| crystal | symmetry | system | functional | remark | result | experimental value |
|---|---|---|---|---|---|---|
| wurtzite ZnO co-doped with Na (4.17% of cation sites) and Ga (4.17% of cation sites) | - | zero pressure, one Zn44Na2Ga2O48 SQS | GGA-PBEsol | not checked against measurements | lattice constant a 3.240 Å; lattice constant c 5.223 Å | - |
| polar orthorhombic (Pca21) Hf0.5Zr0.5O2 with Zn on 6.25% of the cation sites and compensating vacancies on 3.12% of the O sites | - | stress-free, one quasi-random Hf15Zr15Zn2O62 cell | HSE | not checked against measurements | lattice constant a 5.234 Å; lattice constant b 5.051 Å; lattice constant c 5.087 Å | - |
| 180° wall between polar domains on the (21-30) plane of wurtzite Al0.667Y0.333N | - | IDB*, kink density 1 per 2.5 cells, wall displacement via kink migration, single random-alloy realization, 216 sites | r2SCAN+rVV10 | - | lattice constant a (of a single domain) 3.339 Å; lattice constant c (of a single domain) 5.200 Å | - |
| In-doped wurtzite GaN with In on 8.33% of cation sites | - | (0001) epitaxial film, -1% biaxial strain, alloy modeled by one Ga44In4N48 SQS | GGA-PBEsol | not checked against measurements | lattice constant a 3.180 Å; lattice constant c 5.256 Å | - |
| hexagonal Al0.75Sc0.25N (layered, basal planes fixed flat) with 12.5% Ca cation-site occupancy and a compensating N-site vacancy fraction of 4.17% | - | zero pressure, one Al30Sc12Ca6N46 SQS | LDA | not checked against measurements; an electronic state is unsure | lattice constant a 3.460 Å; lattice constant c 4.273 Å | - |
| perovskite SrHfO3 with 1 Ca substituting for Hf and 1 O vacancy per 8 formula units | - | most favorable arrangement found, cell and ions relaxed, space group P1, referred to pseudo-cubic axes a ≤ b ≤ c | r2SCAN+rVV10 | not checked against measurements | lattice constant a 4.079 Å; lattice constant b 4.102 Å; lattice constant c 4.103 Å; volume per formula unit 68.66 Å³; mean bond angle at the anions that join octahedra 156.4 degrees; largest deviation of a cell angle from 90° 0.3 degrees | - |
| GaN, layered hexagonal, buckling suppressed by constraint, Y dopant on 8.33% of cation sites | - | on a wurtzite-phase (0001) template at 0% epitaxial strain, single quasirandom Ga44Y4N48 supercell | r2SCAN+rVV10 | not checked against measurements | lattice constant a 3.232 Å; lattice constant c 5.112 Å | - |
| Ca-doped wurtzite ZnS with Ca on 16.7% of cation sites | - | zero pressure, one Zn40Ca8S48 SQS | HSE | not checked against measurements | lattice constant a 3.954 Å; lattice constant c 6.347 Å | - |
| Mg/Hf co-doped rocksalt AlN with 4.17% Mg and 4.17% Hf on the cation sites | - | zero pressure, one Al44Mg2Hf2N48 SQS | r²SCAN | not checked against measurements | lattice constant a 4.082 Å | - |
| polar orthorhombic (Pca21) ZrO2 with Ti on 12.5% of the cation sites | - | (111) film at +2% biaxial strain, one quasi-random Zr28Ti4O64 cell | r²SCAN | not checked against measurements; the polar phase is strongly distorted | lattice constant a 5.365 Å; lattice constant b 5.063 Å; lattice constant c 5.095 Å | - |
| BaPdAs2 | Cmcm | lattice parameters ordered b > a > c | r²SCAN | - | lattice constant a 4.724 Å; lattice constant b 17.341 Å; lattice constant c 4.613 Å | a = 4.678, b = 17.33, c = 4.574 Å (X-ray diffraction, on the paper's own axes) |
| wurtzite GaN co-doped with Ca (12.5% of cation sites) and Si (12.5% of cation sites) | - | zero pressure, one Ga36Ca6Si6N48 SQS | LDA | not checked against measurements | lattice constant a 3.194 Å; lattice constant c 5.164 Å | - |
| layered hexagonal (held flat) GaN with Gd on 16.7% of the cation sites | - | stress-free, one quasi-random Ga40Gd8N48 cell | GGA-PBEsol | not checked against measurements | lattice constant a 3.431 Å; lattice constant c 4.780 Å | - |
| zinc blende Ga0.75Sc0.25N with O on 6.25% of the anion sites and compensating vacancies on 2.08% of the cation sites | - | stress-free, one quasi-random Ga35Sc12N45O3 cell | r²SCAN | not checked against measurements | lattice constant a 4.593 Å | - |
| silicon-doped wurtzite AlN (6.25% of the cation sites) with 2.08% compensating cation vacancies | - | zero pressure, one Al44Si3N48 SQS | GGA-PBEsol | not checked against measurements | lattice constant a 3.104 Å; lattice constant c 4.976 Å | - |
| wurtzite Al0.75Sc0.25N with La on 8.33% of the cation sites | - | (0001) film at -3% biaxial strain, one quasi-random Al32Sc12La4N48 cell | GGA-PBEsol | not checked against measurements | lattice constant a 3.198 Å; lattice constant c 5.235 Å | - |
| Li/V co-doped rocksalt AlN with 4.17% Li and 4.17% V on the cation sites | - | zero pressure, one Al44Li2V2N48 SQS | GGA-PBEsol | not checked against measurements | lattice constant a 4.054 Å | - |
| Yb-doped wurtzite GaN with Yb on 4.17% of cation sites | - | zero pressure, one Ga46Yb2N48 SQS | r²SCAN | not checked against measurements | lattice constant a 3.206 Å; lattice constant c 5.206 Å | - |
| layered hexagonal (held flat) AlN with Y on 33.3% of the cation sites | - | stress-free, one quasi-random Al32Y16N48 cell | LDA | not checked against measurements | lattice constant a 3.503 Å; lattice constant c 4.475 Å | - |
| Ge-doped layered hexagonal GaN with charge-compensating cation vacancies (Ge on 6.25%, vacancies on 2.08% of cation sites), layers held flat | - | zero pressure, one Ga44Ge3N48 SQS | GGA-PBEsol | not checked against measurements | lattice constant a 3.300 Å; lattice constant c 4.725 Å | - |
| vacancy-compensated Mg-doped Pca2₁ HfO2, Mg on 3.12% of cation sites and vacancies on 1.56% of O sites | - | (111) epitaxial film, +2% biaxial strain, alloy modeled by one Hf31MgO63 SQS | r2SCAN+rVV10 | not checked against measurements | lattice constant a 5.274 Å; lattice constant b 5.060 Å; lattice constant c 5.083 Å | - |
| polar o-phase of Hf0.5Zr0.5O2 (Pca2₁) | - | (011) epitaxial film, 0% biaxial strain, alloy modeled by one Hf16Zr16O64 SQS | r2SCAN+rVV10 | not checked against measurements | lattice constant a 5.250 Å; lattice constant b 5.041 Å; lattice constant c 5.064 Å | - |
| layered hexagonal (held flat) GaN with Y on 4.17% of the cation sites | - | stress-free, one quasi-random Ga46Y2N48 cell | GGA-PBEsol | not checked against measurements | lattice constant a 3.339 Å; lattice constant c 4.715 Å | - |
| anatase TiO2 supercell of 8 formula units with 2 Ti replaced by In and 1 O vacancy | - | relaxed to zero stress, lowest-energy configuration sampled, SG P1, axes as in ideal anatase, a ≤ b | GGA-PBEsol | not checked against measurements; the anatase cell is probably only metastable; the anatase cell is partly reconstructed | lattice constant a 3.535 Å; lattice constant b 3.763 Å; lattice constant c 10.720 Å; volume per formula unit 34.61 Å³; largest deviation of a cell angle from 90° 13.5 degrees | - |